DFT results

[DFT (PBE)] Ca1 Ge2 Ru2 (space group #139): D_calc = 6.988 g/cm^3, average distance from each atom to its closest neighbor = 2.614 Å, lattice parameter a = 4.284 Å, cell length c = 10.04 Å, ⟨dNN⟩ (Ru site, 4-fold coordination) = 2.443 Å
[DFT (PBE)] rock salt ZrN (space group #225): E_form = -1.77 eV per atom; vs observed: formation enthalpy = -87 kcal/mol (298 K)
[DFT (PBEsol)] La1 Zn1 (space group #221): volume = 25.1 Å3/atom; vs observed: volume = 26.37 Å³/atom (diffraction)
[PET-OMAD-S (machine-learned potential)] Ge3Si (space group Cm): volume = 22.0 Å3/atom
[DFT (PBEsol)] Co1 Fe1 Ni1 (space group #10), under uniaxial strain of -0.8% in the [001] direction: magnetization M = 1.65 μB/atom; vs observed: unstrained Fe0.3333Co0.3333Ni0.3333 (alloy, Fm-3m): saturation moment per atom = 1.7 μB (5 K, SQUID magnetometry)
[r2SCAN meta-GGA] Ga3 Pd1 Sr1 (space group #63), under uniaxial strain of +3% in the [100] direction: DOS within ~0.2 eV of EF = 0.275 states/eV per atom, energy difference ΔE with respect to the unstrained lattice = 4.642 meV atom⁻¹, longitudinal stress in uniaxial tension (+) or compression (−) = 2.377 GPa
[SCAN] orthorhombic ZnSb (space group #61): calculated lowest direct band-gap energy E_dir = 0.465 eV
[HSE06 hybrid DFT] ordered ZnS0.5Se0.5 (space group #156), pressure: 1 GPa: calculated lowest direct band-gap energy E_dir = 2.793 eV
[MACE-MPA-0 (machine-learned potential)] Ca2PbSnO6 (space group Pmm2): E_form = -2.01 eV per atom
[DFT (PBE)] β-Si3N4, under uniaxial strain of -1.6% in the [0001] direction (remark: doubtful): effective mass of electrons = 0.87 m_e; vs observed: Si3N4 (amorphous): electron mass = 0.5 m_e (film, approximate value)
[rev-vdW-DF2] Mg2SnGeO4 (space group Cm), -2% uniaxial strain along [100]: volume = 12.9 Å3/atom
[DFT (PBEsol)] Ba1 O6 Sn1 Sr1 Zr1 (space group #216), under uniaxial strain of +3% in the [001] direction: calculated band gap Eg = 4.09 eV
[DFT (PBE)] ordered Ba0.5Sr0.5TiO3 (space group #38), lattice parameters set to BaSrHf2O6 values: calculated lowest direct band-gap energy E_dir = 2.634 eV; vs observed: Ba0.5Sr0.5TiO3 (alloy, Pm-3m): smallest direct gap = 3.96 eV (film, optical transmittance)
[PET-OMat-S (machine-learned potential)] Co3 Ni1 V8 (space group #221): volume = 14.3 Å3/atom
[DFT-LDA] GeSe, sheet (remark: without LO-TO splitting): top zone-centre optical mode = 248 cm-1
[BLYP] NaCl-type ScS, +0.75% biaxial strain parallel to (110): DOS within ~0.2 eV of EF = 0.614 states/eV per atom, avg. Fermi velocity vF = 6.387 10⁵ m/s, energy difference ΔE with respect to the unstrained lattice = 1.101 meV atom⁻¹, average in-plane normal stress (+ tensile, − compressive) = 1.166 GPa
[PET-OMat-S (machine-learned potential)] Cu2 Li1 (space group #164): Voigt–Reuss–Hill shear modulus = 28.27 GPa, Young's modulus (Voigt–Reuss–Hill average) = 76.33 GPa, C11 = 150.3 GPa, C12 = 72.41 GPa, C13 = 42.10 GPa, C33 = 152.0 GPa
[DFT (PBEsol)] cubic BaZrO3 (space group #221), lattice parameters set to PbZrO3 values: average distance from each atom to its closest neighbor = 2.243 Å, ⟨dNN⟩ (Ba site, 12-fold coordination) = 2.930 Å
[PBE+D3(BJ)] ordered W0.5Mo0.5SSe (space group #156), pressure: 2 GPa: effective mass of electrons = 0.51 m_e
[DFT (PBE)] LaPt2B (space group P6222): lattice parameter a = 5.564 Å, cell length c = 8.015 Å, D_calc = 12.52 g/cm^3, average distance from each atom to its closest neighbor = 2.374 Å, shortest La–X distance (X in the first shell) = 3.086 Å, d_max from La to its first coordination shell = 3.330 Å; vs observed: a = 5.522, c = 7.898 Å (diffraction)
[SCAN] Ba1 S3 (space group #113): calculated band gap Eg = 1.75 eV; vs observed: Ba1 S3 (P-421m): band gap = 2.6 eV (film, 295 K, optical transmission)
[PET-OMat-S (machine-learned potential)] calcite-type VBO3 (space group #167), +1.2% biaxial strain parallel to (0001): energy difference ΔE with respect to the unstrained lattice = 3.291 meV atom⁻¹, average in-plane normal stress (+ tensile, − compressive) = 4.689 GPa
[DFT (PBEsol)] C12 Li1 Zn1 (space group #191), lattice parameters set to LiMgC12 values: DOS within ~0.4 eV of EF = 0.178 states/eV per atom
[DFT (PBEsol)] ordered Ta0.5Nb0.5O2 (space group #65): lattice parameter a = 6.972 Å, cell parameter along the b axis = 6.977 Å, cell length c = 2.875 Å, D_calc = 8.024 g/cm^3, average distance from each atom to its closest neighbor = 2.011 Å, shortest O–X distance (X in the first shell) = 2.000 Å
[DFT (PBEsol)] Fe5Co2MnNi2 (space group P4/mmm), -3% uniaxial strain along [100]: volume = 10.9 Å3/atom
[DFT (PBE)] Al1 B2 Fe2 La2 (space group #15): E_form = -0.22 eV per atom
[GLLB-SC] defect chalcopyrite HgGa2Se4 (space group #82): hole conductivity effective mass (directional harmonic mean) = 0.301 m_e
[rigid-ion Morse (force field)] tausonite (SrTiO3): volume = 12.1 Å3/atom; vs observed: volume = 11.91 Å³/atom (diffraction)
[rev-vdW-DF2] Mo1 Se8 V1 W2 (space group #10): D_calc = 7.804 g/cm^3, average distance from each atom to its closest neighbor = 2.530 Å, lattice parameter a = 5.736 Å, cell parameter along the b axis = 3.310 Å, cell length c = 12.85 Å, conventional unit-cell parameter β = 90.06 degrees
[PW91] SnGeSi2O8 (space group P1), -2.4% biaxial strain in the (001) plane: hole conductivity effective mass (directional harmonic mean) = 3.111 m_e
[DFT (PBEsol)] tetragonal BaTiO3 (space group #99), +2.4% biaxial strain parallel to (110): calculated band gap Eg = 1.73 eV; vs observed: unstrained BaTiO3 (perovskite, P4mm): band gap = 3.3 eV (approximate)
[r2SCAN meta-GGA] ordered InP0.25As0.75 (space group #160), +2.4% uniaxial deformation along [11-20], cell otherwise fixed: energy difference ΔE with respect to the unstrained lattice = 5.071 meV atom⁻¹, longitudinal stress in uniaxial tension (+) or compression (−) = 2.401 GPa